DFT results

compound; symmetry; method; volume [Å³/atom]; observed
LiMgVO₄; Cmcm; r2SCANh; 10.6; volume = 10.80 Å³/atom (293 K, diffraction)